Simulation summary

Experimentally, Si3N4 (Fd-3m) has a band gap of 4.8 eV (c (cubic)).
Task: estimate the r2SCANh result for spinel trisilicon tetranitride.
Answer: calculated VBM–CBM gap 4.8 eV

As measured, MnNiSb (F-43m) has a = 5.93 Å (half-Heusler).
Task: estimate the PBE0 result for half-Heusler MnNiSb (F-43m).
Answer: lattice parameter a 5.925 Å

In experiments on ZnGeP2 (I-42d), the bulk modulus is 79 GPa (energy-dispersive x-ray diffraction in a diamond anvil cell).
Task: estimate the rev-vdW-DF2 result for chalcopyrite zinc germanium diphosphide (No. 122).
Answer: bulk modulus B0 77 GPa

When Sn4As3 (R-3m) is measured, a = 4.087, c = 36.045 Å (X-ray diffraction).
Q: What does vdW-DF2 give for Sn₄As₃ (No. 166)?
A: The lattice parameter a is 4.320 Å and the c lattice constant is 39.584 Å.

Q: What does r2SCAN+D3 give for HgCr₂S₄ (mercury thiochromite) (No. 227) (remark: D3 may have made this false; with HSE06's ε∞)?
A: The highest zone-centre mode frequency (LO/TO splitting included) is 392 cm^-1.

Task: estimate the RPBE result for PdGa (No. 198).
Answer: longitudinal sound speed cl 4.36 km s⁻¹, speed of sound (shear) 2.25 km s⁻¹ and Debye characteristic temperature 299 K

Experiment gives Sc5Sn3 (P63/mcm) a = 8.35, c = 6.055 Å (diffraction).
Q: What does r2SCAN+D4 give for Sc₅Sn₃ (No. 193)?
A: The lattice parameter a is 8.400 Å and the c lattice constant is 6.069 Å.

In experiments on NaCrSi2O6 (C2/c), the bulk modulus is 127.5 GPa (single crystal, single-crystal X-ray P-V data to 9.28 GPa).
Q: What does AM05 give for NaCrSi₂O₆ (No. 15)?
A: The bulk modulus B0 is 123 GPa.

Task: estimate the vdW-DF2 result for CeNiC₂ (No. 38).
Answer: enthalpy of formation -0.3 eV per atom

Q: What does PBE0 give for Sr₂Si₅N₈ (No. 31)?
A: The volume per atom is 12 Å³/atom.

As measured, YPt3 (Pm-3m) has a formation enthalpy of -347.6 kJ/mol (direct synthesis calorimetry).
Q: What does r2SCANh give for L12 YPt3 (Pm-3m)?
A: The enthalpy of formation is -1.1 eV per atom.

In experiments on NdB4 (P4/mbm), the volume is 10.56 Å³/atom (diffraction).
Task: estimate the PBEsol result for NdB₄ (neodymium tetraboride) (No. 127).
Answer: volume per atom 11 Å³/atom